Calculated properties

With r2SCAN, we obtain for AsNi15Zn4 [P4/mmm, #123] (remark: the magnetic order is undecided) a maximum local magnetic moment of 0.55 Bohr magnetons, a magnetization of 0.32 T, an absolute spin polarisation at the Fermi level of 53 % and an energy change from FM to the most stable non-FM ordering of 0.0 meV per magnetic atom. Calculations on O8TlV3 [P21/m, #11] with r2SCAN yield a mean atomic volume of 13.7 Å³/atom. In experiments on O8TlV3 (P21/m), the volume is 13.55 Å³/atom (diffraction). With r2SCAN, from the optical spectrum, we obtain for Se2Ta5 [I4/mmm, #139] a free-carrier plasma frequency ωp of 3.73 eV. With r2SCAN, we obtain for a CaPd5(21-31) slab [P6/mmm, #191] a surface energy per unit area of 1.45 J/m^2. With HSE06+D3, we obtain for GeMg2S3 [P21/m, #11] a mean atomic volume of 17.5 Å³/atom. With r2SCAN, we obtain for GaNaTe2 [Pna21, #33] a theoretical band gap of 2.01 eV. With r2SCAN, we obtain for B4MgSc [P6/mmm, #191] (spin-orbit: if heavy) a r2SCAN electron-phonon resistivity at 300 K in the lowest-resistivity direction, including any SOC correction of 9.93 micro-ohm cm, a resistivity along the most resistive direction divided by that along the least resistive (r²SCAN, any spin-orbit correction included) of 3.45, a r2SCAN Ziman electron-phonon resistivity at 77 K, SOC-corrected where applicable of 0.31 micro-ohm cm, a temperature coefficient of resistivity (TCR) due to electron-phonon scattering at 300 K of 0.574 % per K, an electron transport relaxation time τtr at 300 K (Drude model, r2SCAN, incl. any SOC correction) of 17.7 fs and a plasma frequency (r2SCAN, with any SOC correction) of 4.61 eV. Calculations on O6Sr2TaTm [P21/c, #14] with HSE06 (remark: 4f levels left out) yield a theoretical band gap of 5.51 eV. Calculations on Fe2NaO8Rh3 [P4332, #212] with r2SCAN+U yield a shear elastic modulus of 61 GPa and a Young's modulus E of 166 GPa. Calculations on Lu3HfN4 [Pm-3m] (spin-orbit: if heavy) with the bands' velocities (r2SCAN, with PBEsol's spin-orbit correction) yield a plasma frequency (r2SCAN, with any SOC correction) of 4.96 eV. Calculations on Fe6Ga13Al5 [P21] (temperature: 300) with Boltzmann equation in PET-MAD, on a structure that the potential relaxed and DFT didn't yield a mean LTC at 300 K (phonon Boltzmann equation, machine-learned force field) of 3.23 W/m·K, a κL,avg (300 K, isotopically pure, BTE, MLIP) of 3.25 W/m·K, a mean ratio of phonon linewidth to phonon frequency at 300 K from the Boltzmann equation with MLIP force constants of 1.36 %, a coherence (tunnelling) conductivity normalised to total κL at 300 K (BTE, MLIP force constants) of 12.11 %, a 4-phonon scattering normalised by total scattering for heat-transporting modes at 300 K (phonon Boltzmann equation, MLFF) of 4.0 % and a thermal-conductivity-weighted median phonon mean free path at 300 K from the BTE with a machine-learning interatomic potential of 47.2 nm. Calculations on Bi3ClS4 [C2/m, #12] with an optimally tuned hybrid (PBE-based) yield an optimally tuned short-range exact-exchange fraction of 21.5 % and a position variance ⟨r²⟩ − ⟨r⟩² of the tuning Wannier function of 3.04 Å². With Meep, on r2SCAN with the gap of HSE06, we obtain for NaNiO4V [R-3, #148] a wire grid polarizer contrast ratio at 193 nm of 26.6 dB and a pass-axis transmittance of the wire grid at 193 nm of 31 %. With r2SCAN, for the best-conducting or the mean polarisation, we obtain for Mg4Hg2Si [P4/mmm] (remark: above a zero of ε1 at 2.02 eV that is too damped to count) a lowest plasmon energy ħω_p (highest-conductivity or averaged polarization) of 11.63 eV. Calculations on Sb2Te3Y3 [I4/mmm, #139] with a learned potential, on a structure that the potential relaxed and DFT didn't yield an equilibrium volume V0 from ML force field relaxation only (no DFT relaxation) of 29.20 Å³/atom, a ΔEf with both energy and relaxation from an ML potential instead of DFT of -1.394 eV/atom and a MLP-predicted formation energy with respect to competing phases for a structure relaxed by the MLP only, without DFT of 33 meV/atom. Calculations on trizinc diarsenide (Zn3As2) [I41/acd, #142] with r2SCAN+rVV10 yield a shear elastic modulus of 32 GPa and a Young's modulus E of 83 GPa. When Zn3As2 (phase not stated) is measured, the Young's modulus is 62.3 GPa (polycrystal, ultrasonic wave velocities). Calculations on Cs2Li2O4Sn [P-1, #2] with HSE06 yield a theoretical direct gap Eg^dir of 4.36 eV, a theoretical band gap with SOC of 4.33 eV, a density ρ of 4.64 g/cc and a signed distance to the hull of all other phases (positive above) of 7 meV/atom. With r2SCAN, we obtain for a B4MgNb(001) slab [Immm, #71] a surface energy per unit area of 2.98 J/m^2. Calculations on a CaZn2(10-11) slab [P63/mmc, #194] with r2SCAN yield a work function φ of 2.68 eV. Calculations on GaO24P8Rb7 [P1, #1] with r2SCAN+rVV10 yield a formation energy per atom of -2.40 eV/atom. With Boltzmann equation in r2SCAN+rVV10, we obtain for PbSn2GeTe4 [Cm] a Wigner coherence term as a fraction of the total lattice thermal conductivity at 300 K (r2SCAN, Boltzmann transport) of 29.84 %, a ratio of maximum to minimum directional lattice thermal conductivity at 300 K from the Boltzmann transport equation with the r2SCAN functional of 1.35, a lattice thermal conductivity along the least conductive direction at 300 K (BTE, r2SCAN) of 0.87 W/m·K, a mean fractional phonon linewidth at T = 300 K from r²SCAN Boltzmann transport calculations of 3.22 % and a r2SCAN BTE lattice thermal conductivity at 300 K, averaged over x, y and z of 1.03 W/m·K. With HSE06, we obtain for AlRu4SiTaTi [P4/mmm, #123] a theoretical band gap of 0.31 eV. Calculations on Hf2N3Sr [Immm, #71] with r2SCAN yield a net magnetization of 0.00 μ_B/atom. With r2SCAN, for the best-conducting or the mean polarisation, we obtain for Cs2Cu5LiSe6 [Pmn21, #31] a lowest plasmon energy ħω_p (highest-conductivity or averaged polarization) of 1.98 eV. With phonons alone in r2SCAN, at 300 K, we obtain for PbPt4Rh3O8 [R-3m] an electron mean free path λ at 300 K (r2SCAN) of 4.7 nm. With r2SCAN+rVV10, we obtain for TcGa2Sn [P21/c] a signed distance to the hull of all other phases (positive above) of -2 meV/atom. Calculations on AlNaSb4 [Pnma, #62] (temperature: 300) with Boltzmann equation in PET-MAD, on a structure that the potential relaxed and DFT didn't yield a coherence (tunnelling) conductivity normalised to total κL at 300 K (BTE, MLIP force constants) of 10.69 %, a 4-phonon scattering normalised by total scattering for heat-transporting modes at 300 K (phonon Boltzmann equation, MLFF) of 20.1 %, a thermal-conductivity-weighted median phonon mean free path at 300 K from the BTE with a machine-learning interatomic potential of 7.2 nm, an a-axis lattice thermal conductivity at 300 K (BTE, machine-learned potential) of 0.47 W/m·K, a κph,b (300 K, MLIP + BTE) of 1.57 W/m·K and a c-axis lattice thermal conductivity at 300 K from the Boltzmann transport equation with a machine-learned potential of 0.48 W/m·K. Calculations on PbS2Sn [P21/m, #11] with r2SCAN+rVV10 yield a formation energy per atom of -0.59 eV/atom. With r2SCAN+D4, we obtain for AsBr2N4Zr4 [R-3m, #166] a density ρ of 5.71 g/cc and a N(EF) of 0.131 per eV per atom. Calculations on BePd2S3 [C2/m, #12] with r2SCAN yield a formation energy per atom of -0.65 eV/atom. Calculations on AuIMgSe [Pmc21, #26] with HSEsol yield a theoretical band gap of 3.67 eV. Calculations on Cs2F6NaSb [Fm-3m, #225] with r2SCAN yield a formation energy per atom of -2.80 eV/atom.